DFT results

formula & symmetry & observed & method & volume [Å³ per atom] \\
\hline
ZnTiO3 & P-1 & - & LDA & 13.6 \\
Pd2PtAu7Ag & Cm & - & EAM (force field) & 16.3 \\
Hf4ZrBN4 & I4/m & - & r2SCAN & 12.1 \\
ZrSiO4 & C2/c & ZrSiO4 (I41/amd): volume 10.99 Å³/atom (diffraction) & MACE-MPA-0+D3(BJ) (machine-learned potential) & 10.1 \\
Sc5Sb4Se & I4/m & - & HSE06 & 24.2 \\
Co3AgAl4 & Im-3m & - & PET-OMat-S (machine-learned potential) & 12.8 \\
Ru3Pt3Ag4Cu4 & P-1 & - & PBEsol & 14.2 \\
Sc3CuZnCd2Si2 & Amm2 & - & r2SCAN & 17.8 \\
MgNbRuAl & F-43m & - & r2SCAN & 15.5 \\
Ba4Ga6Al8SiGe & I-42m & - & MACE-MPA-0 (machine-learned potential) & 23.1 \\
Mn2Si3Ge & Amm2 & - & r2SCAN & 12.0 \\
Zr4AlAs & P4/mcc & - & PET-OMAD-S (machine-learned potential) & 19.8 \\
Hg3Zn3Se2Te4 & Pmm2 & - & r2SCAN & 29.8 \\
Pd8Ni3Pt & P1 & - & PBEsol & 13.8 \\
HfPtS4 & C2/m & - & r2SCAN+D3(BJ) & 21.0 \\
CSi7 & C2/m & - & PET-OMat-S (machine-learned potential) & 18.9 \\